At the HSE06 level, Fe2Co (Cmcm) shows an electronic DOS in a window of about ±0.2 eV centered on the Fermi energy of 0.274 states/eV per atom, a spin polarization near the Fermi level of -31.62 % and a maximum atom-resolved spin moment of 2.996 μ_B.
At the r²SCAN level, Cd3Dy (I4/mmm) shows a magnetization M of 0.00 μ_B/atom.
According to PBEsol, La2TaNbO8 (C2) (+0.8% biaxial strain in the (100) plane) (remark: doubtful) has an electron band mass of 2.99 m0.
At the PBEsol+DMFT level, orthorhombic SrCuO2 (+1.12% shear strain between [001] and [100]) shows a largest paramagnetic-state d-shell local moment at long times of 0.797 μ_B and a maximum short-time (τ = 0) d-shell moment of 0.923 μ_B.
At the r²SCAN level, BaNiO2 (Cmcm) (+2.4% biaxial strain in the (100) plane) shows a mean atomic volume of 16.2 Å3/atom. Experiment gives unstrained BaNiO2 (Cmcm) a volume of 15.58 Å³/atom (diffraction).
According to r2SCAN+D3(BJ), ZrTe5 (Cmcm) has a cell length a of 4.016 Å, a lattice parameter b of 14.75 Å, a unit-cell edge length c of 13.67 Å, a density ρ of 5.981 g/cm3, a mean NN distance of 2.885 Å and a smallest first-neighbour distance of zirconium of 2.962 Å. As measured, it has a = 3.96, b = 14.5, c = 13.78 Å (powder X-ray diffraction, on the paper's own axes) and a density of 6.102 g/cm³ (X-ray lattice constants).
At the r2SCAN+D3(BJ) level, ZrTe2O6 (P-3m1) shows a direction-averaged hole mass m_h (harmonic mean) of 2.460 m0.
According to PBEsol, GdHgGa (P63/mmc) has an enthalpy of formation of -0.60 eV atom⁻¹.
According to PBEsol, Cu5Al3 (P3m1) has a mean atomic volume of 12.9 Å3/atom.
According to PBEsol, CsCdIrCl6 (P312) (remark: doubtful) has a direction-averaged hole mass m_h (harmonic mean) of 2.786 m0.
According to vdW-DF3-opt1, PbWS2Se2 (P-3m1) has a mean atomic volume of 21.9 Å3/atom.
According to HSE06, Sr3CoBi2O9 (P-3m1) has a magnetization M of 0.20 μ_B/atom.